Computed values

- GeO$_{2}$ (P6$_{3}$/mmc): DFT-r2SCAN (remark: doubtful) orientationally averaged effective hole mass (harmonic average) 2.107 m_0
- BiNb$_{2}$TaO$_{10}$ (Cm), at 8 GPa: MS2 orientationally averaged effective hole mass (harmonic average) 1.892 m_0
- KYHfTiO6 (F-43m), on the lattice of KLaHfTiO6: DFT-HSE06 (remark: doubtful) orientationally averaged effective hole mass (harmonic average) 1.091 m_0
- Bi2O2Se (I4/mmm), -1.5% uniaxial strain along [100]: DFT (LDA) (remark: doubtful: the gap is so narrow that the bands may be inverted) orientationally averaged effective hole mass (harmonic average) 0.423 m_0; vs experiment: unstrained Bi2O2Se (I4/mmm): hole mass 0.3 m_e (single crystal, transverse, ARPES)
- ZnSiN2 (R3m): DFT-PBEsol orientationally averaged effective hole mass (harmonic average) 0.563 m_0, arithmetic mean of the Voigt and Reuss shear moduli 93.66 GPa, Hill Young's modulus E$_{H}$ 240.5 GPa, single-crystal elastic constant C11 335.4 GPa, single-crystal elastic constant C12 122.4 GPa
- C$_{15}$H$_{10}$O$_{2}$ (P-1): r2SCAN+D3(BJ) (remark: doubtful: the cell isn't fully relaxed) orientationally averaged effective hole mass (harmonic average) 2.321 m_0
- Zn$_{2}$PbS$_{3}$ (P3m1): DFT-r2SCAN orientationally averaged effective hole mass (harmonic average) 0.597 m_0
- Cu2GaAlO4 (P-3m1), +0.8% biaxial strain in the (0001) plane: DFT-r2SCAN (remark: doubtful: two programs disagree under PBEsol) orientationally averaged effective hole mass (harmonic average) 3.991 m_0
- C$_{6}$H$_{4}$F$_{4}$Br$_{2}$N$_{2}$ (P-1): r2SCAN+D3(BJ)-ATM (remark: doubtful) orientationally averaged effective hole mass (harmonic average) 2.022 m_0
- C5FeSe5 (C2/c): DFT-r2SCAN orientationally averaged effective hole mass (harmonic average) 1.186 m_0
- ilmenite-type SnCaO$_{3}$: GLLB-SC (remark: doubtful) orientationally averaged effective hole mass (harmonic average) 2.696 m_0
- ordered In$_{0.5}$Ga$_{0.5}$S$_{0.5}$Se$_{0.5}$, two-dimensional (2D) nanosheet: DFT (LDA) orientationally averaged effective hole mass (harmonic average) 0.676 m_0
- HfMgO$_{3}$ (P4mm): rSCAN (remark: doubtful) orientationally averaged effective hole mass (harmonic average) 1.723 m_0
- CTe$_{2}$ (P4$_{2}$/mnm): r2SCAN+rVV10 orientationally averaged effective hole mass (harmonic average) 0.483 m_0
- Zn2Cd2SSe3 (P-421m): DFT (LDA) orientationally averaged effective hole mass (harmonic average) 0.197 m_0
- N (P6$_{3}$/mmc), under biaxial strain of -1% in the (0001) plane: r2SCAN+D3(BJ) (remark: doubtful) orientationally averaged effective hole mass (harmonic average) 3.244 m_0
- CO$_{2}$ (P4$_{2}$/mnm): DFT (LDA) (remark: doubtful) orientationally averaged effective hole mass (harmonic average) 2.803 m_0
- AsSF (P2$_{1}$): r2SCAN+D3(BJ) orientationally averaged effective hole mass (harmonic average) 1.160 m_0
- ordered Cs$_{0.5}$Rb$_{0.5}$HCl$_{2}$ (I422): BEEF-vdW (remark: doubtful) orientationally averaged effective hole mass (harmonic average) 1.786 m_0
- Zn$_{2}$KI$_{5}$ (C2): AM05 orientationally averaged effective hole mass (harmonic average) 1.033 m_0
- Mg2CuAlTe4 (I-42m): SCAN orientationally averaged effective hole mass (harmonic average) 0.544 m_0
- C$_{2}$Br$_{4}$ (P2$_{1}$/c), at 2 GPa: rev-vdW-DF2 (remark: doubtful) orientationally averaged effective hole mass (harmonic average) 1.807 m_0
- ordered Mg$_{2}$Sn$_{0.5}$Si$_{0.5}$O$_{4}$ (P3m1): optPBE-vdW orientationally averaged effective hole mass (harmonic average) 3.322 m_0
- ZnPbMg$_{2}$Te$_{4}$ (Pm), in the unit cell of Mg$_{2}$HgZnTe$_{4}$: AK13 orientationally averaged effective hole mass (harmonic average) 0.561 m_0
- TlAgSiSe$_{4}$ (I-4): r2SCAN-L (remark: doubtful) orientationally averaged effective hole mass (harmonic average) 0.393 m_0
- Al$_{4}$CO$_{4}$ (Cmc2$_{1}$), under biaxial strain of +1% in the (001) plane: LAK (remark: doubtful) orientationally averaged effective hole mass (harmonic average) 5.718 m_0
- TiZnO$_{3}$ (Pnma), in the unit cell of CdTiO$_{3}$: DFT-r2SCAN orientationally averaged effective hole mass (harmonic average) 2.138 m_0, median photon energy of the optical transitions 5.383 eV
- PtHfS$_{3}$Te (P3m1): DFT (LDA) (remark: doubtful: the gap is so narrow that the bands may be inverted) orientationally averaged effective hole mass (harmonic average) 1.502 m_0
- In$_{2}$ScYN$_{4}$ (R3m), under biaxial strain of +1% in the (0001) plane: DFT-PBEsol orientationally averaged effective hole mass (harmonic average) 0.418 m_0, E$_{strain}$ 3.084 meV per atom, average in-plane normal stress (+ tensile, − compressive) 3.892 GPa
- C$_{2}$H$_{6}$Hg$_{2}$O$_{6}$S$_{2}$ (C2/c), at 3 GPa: r2SCAN+D3(BJ) (remark: doubtful) orientationally averaged effective hole mass (harmonic average) 1.408 m_0
- Ag$_{3}$YLa$_{2}$O$_{6}$ (C2/m): BLYP (remark: doubtful) orientationally averaged effective hole mass (harmonic average) 1.619 m_0
- HfSiO4 (I41/amd), -1.5% uniaxial strain along [110]: DFT-r2SCAN orientationally averaged effective hole mass (harmonic average) 2.225 m_0, E$_{strain}$ 1.389 meV per atom, stress along the uniaxial loading direction (positive for tension) -2.657 GPa